Computed values

Within HSE12s, a (112̄0) slab of Co₂Ag₃Cu (space group P3m1) (film thickness 5.4 Å) is found to have a vacuum work function of 4.0 eV. Within DFT (PBEsol), La₄Ir₂Rh (space group C2/m) is found to have a volume per atom of 27 Å³/atom. InTaO₄ (space group I4₁md) was studied in MVS, where its median optical excitation energy equals 8.256 eV. A (0001) slab of Nb₂Co₃Zn₂ (space group R3̄m) (film thickness 12.6 Å) was studied in r²SCAN+rVV10, where its total magnetic moment per atom equals 0.2 μB per atom. Within r2SCAN meta-GGA, the (100) surface of Cu2GeS2Te (space group Imm2) (5.9 Å film) is found to have an average nearest-neighbour interatomic distance of 2.287 Å, a distance between the top and bottom atomic planes of the slab of 4.416 Å and a shortest interatomic contact of 2.203 Å. AgPbAsS3 (space group P21/c) was studied in HSE06 hybrid DFT, where its length of lattice vector a equals 6.083 Å, its unit-cell edge length b equals 12.72 Å, its lattice parameter c equals 7.476 Å, its density equals 5.580 g/cm³, its average nearest-neighbour interatomic distance equals 2.392 Å and its angle β between the conventional lattice vectors a and c equals 89.04 deg. In experiments on it, a = 5.985 Å (back-reflection Weissenberg XRD, on the paper's own axes) and the density is 5.822 g/cm³ (marrite, X-ray density). Within DFT (PBEsol), Ba substituting for Ca in CaSi2 (space group I41/amd) (1 in 10) is found to have a substitution energy of 0.3 eV. A (010) slab of BeZnTe₂ (space group Cm) (film thickness 8.2 Å) was studied in HSE06 hybrid DFT, where its average nearest-neighbour interatomic distance equals 2.456 Å, its distance between the top and bottom atomic planes of the slab equals 6.789 Å and its shortest interatomic contact equals 2.371 Å.